First-principles data

Formula & Space group & System & Functional & Remark & Result & expt. \\
\hline
Sc$_{2}$O$_{2}$Se & P-3m1, No. 164 & - & HSE06 hybrid DFT & - & calculated minimum vertical band gap 2.955 eV; reciprocal of the direction-averaged inverse hole effective mass 0.472 mₑ; Hill-averaged shear modulus G$_{H}$ 77.59 GPa; Hill-averaged Young's modulus 196.1 GPa; elastic stiffness c11 228.7 GPa; elastic stiffness c12 91.83 GPa & - \\
Rb$_{2}$ZrF$_{4}$Cl$_{2}$ & C2/m, No. 12 & - & DD-RSH-CAM & - & calculated minimum vertical band gap 9.540 eV & - \\
Mo$_{2}$CrS$_{2}$Se$_{4}$ & P3m1, No. 156 & -3% biaxial strain in the (0001) plane & LDA+U & not the ground state; doubtful: the gap is so narrow that the bands may be crossed or inverted & calculated minimum vertical band gap 0.133 eV & - \\
MgScNO & P4/mmm, No. 123 & at 10 GPa & DFT (PBEsol) & - & calculated minimum vertical band gap 0.664 eV & - \\
Ca$_{3}$PBr$_{3}$ & Pm-3m, No. 221 & - & PBEsol+D3(BJ)-ATM & - & calculated minimum vertical band gap 1.421 eV & - \\
GaGeP & P3m1, No. 156 & +4.5% shear strain between [0001] and [11-20] & WC & - & calculated minimum vertical band gap 0.667 eV & - \\
rhombohedral indium monoselenide & - & at 1.5 GPa & rev-vdW-DF2 & - & calculated minimum vertical band gap 0.215 eV & InSe (rhombohedral, R3m) at ambient pressure: smallest direct gap = 1.35 eV \\
ordered CuAlS$_{1.5}$Te$_{0.5}$ & C2, No. 5 & +0.75% biaxial strain in the (100) plane & MVS & - & calculated minimum vertical band gap 1.834 eV & - \\
2H-gallium phosphide & - & -0.8% uniaxial strain along [11-20] & HSE06 hybrid DFT & - & calculated minimum vertical band gap 2.222 eV & GaP (P63mc): band gap = 2.19 eV (nanostructure, film, 10 K, photoluminescence excitation) \\
NaBaSF & P4/nmm, No. 129 & +2.4% uniaxial strain along [001] & AM05 & - & calculated minimum vertical band gap 3.217 eV & - \\
AuInS$_{2}$ & R-3m, No. 166 & +2% uniaxial strain along [0001] & WC & - & calculated minimum vertical band gap 0.653 eV & - \\
BaGeAs$_{2}$O$_{8}$ & C2/m, No. 12 & - & HSE12s & - & calculated minimum vertical band gap 5.620 eV & - \\
Ca$_{6}$S$_{5}$Se & C2/m, No. 12 & -3% uniaxial strain along [100], other dimensions held & r2SCAN meta-GGA & - & calculated minimum vertical band gap 3.244 eV & - \\
Li$_{2}$AgBiI$_{6}$ & R3, No. 146 & - & DFT (PBEsol) & - & calculated minimum vertical band gap 2.495 eV & - \\
AuSeH & P-1, No. 2 & - & HISS & - & calculated minimum vertical band gap 1.664 eV & - \\
Lu2C3N6 & C2/m & on the lattice of Y2C3N6 & r2SCAN meta-GGA & - & calculated minimum vertical band gap 3.041 eV & - \\